When Ba3LaO9Y3 in R3, no. 146 is calculated with r2SCAN, the static dielectric constant is 19.

We ran PET-OMat-S (machine-learned potential) on C4HfTa3 in Cmmm, no. 65 and found that its bulk modulus B is 291 GPa.

When NbS2 in R3m (on the lattice of NbSe2) is calculated with vdW-DF3-opt2, the density of states within about 0.2 eV of the Fermi energy is 1.075 states/eV per atom and the ⟨vF⟩ is 1.836 10⁵ m/s.

When CsKPt3Se4 in Fmm2, no. 42 is calculated with PBEsol (remark: doubtful), the relative permittivity εr (electronic contribution, averaged over directions) is 7.285 and the long-wavelength index of refraction (isotropic average) is 2.699.

We ran rVV10 on SbTe2 in C2/m (remark: without LO-TO splitting) and found that its highest phonon wavenumber at q = 0 (without LO–TO splitting) is 159 cm-1.

We ran PBEsol on BiAsO4 in Pbcn and found that its Debye temperature from elastic constants is 357.1 K.

We ran PET-MAD-S 1.6 (machine-learned potential) on Cu3W4 in P6/mmm, no. 191 and found that its elastic stiffness constant C44 is 42.03 GPa, its ν (Hill average) is 0.338, its longitudinal wave speed cL in a polycrystal is 4.616 km s⁻¹, its polycrystalline shear wave velocity is 2.282 km s⁻¹ and its Debye temperature from elastic constants is 316.9 K.

When BeCaHP in P3m1, no. 156 is calculated with PBEsol, the bulk modulus B is 75 GPa.

In the lab, O2Ti (P42/mnm) shows a volume of 10.38 Å³/atom (diffraction). We ran rigid-ion Morse (force field) on O2Ti in P21/c, no. 14 and found that its atomic volume is 23 Å^3/atom.

When ordered Cd0.5Hg0.5InF5 in P-1, no. 2 is calculated with r2SCAN (remark: without LO-TO splitting), the highest phonon wavenumber at q = 0 (without LO–TO splitting) is 555 cm-1.

When CaCuO2 in P4/mmm, no. 123 ((110) plane strained biaxially by +1.6%, remaining dimensions unchanged) is calculated with r2SCAN, the intrinsic resistivity at 300 K is 8 μΩ·cm.

We ran optPBE-vdW on AlCu2Ti in P4/nmm, no. 129 and found that its density of states within about 0.2 eV of the Fermi energy is 0.614 states/eV per atom.